Calculated properties

MgH5B in I212121; G0W0 with the Bethe-Salpeter equation (from r²SCAN) (remark: estimated for the indirect exciton, with the direct one at 5.96 eV); computed optical band gap (G0W0-BSE) 5.37 eV
cesium hexachlorotantalate in C2/c; G0W0 with the Bethe-Salpeter equation (from r²SCAN); computed optical band gap (G0W0-BSE) 3.41 eV; G0W0-BSE energy of the first direct exciton 3.41 eV; computed Eb of the optical-gap exciton 1.99 eV
NbLa2LiO6 in R-3; G0W0 with the Bethe-Salpeter equation (from r²SCAN); computed optical band gap (G0W0-BSE) 4.84 eV; G0W0-BSE energy of the first direct exciton 4.93 eV; computed Eb of the optical-gap exciton 0.90 eV
BBO in P-1; G0W0 with the Bethe-Salpeter equation (from r²SCAN) (remark: estimated for the indirect exciton, with the direct one at 6.90 eV); computed optical band gap (G0W0-BSE) 6.74 eV [measured: BaB2O4 (R3c): band gap 6.2 eV (direct)]
beta-SrCN2 in R-3m; G0W0 with the Bethe-Salpeter equation (from r²SCAN) (remark: estimated for the indirect exciton, with the direct one at 5.10 eV); computed optical band gap (G0W0-BSE) 4.13 eV
barium calcium tungstate in I4/m; G0W0 with the Bethe-Salpeter equation (from r²SCAN); computed optical band gap (G0W0-BSE) 3.79 eV; G0W0-BSE energy of the first direct exciton 3.80 eV; computed Eb of the optical-gap exciton 0.96 eV [measured: optical gap 3.6 eV (at room temperature, from the onset of optical absorption)]
H2SiO2 in P4332; G0W0 with the Bethe-Salpeter equation (from r²SCAN); computed optical band gap (G0W0-BSE) 9.51 eV; G0W0-BSE energy of the first direct exciton 9.51 eV; computed Eb of the optical-gap exciton 1.49 eV
YNaSi2O6 in P21/c; G0W0 with the Bethe-Salpeter equation (from r²SCAN); computed optical band gap (G0W0-BSE) 7.13 eV; G0W0-BSE energy of the first direct exciton 7.13 eV; computed Eb of the optical-gap exciton 0.82 eV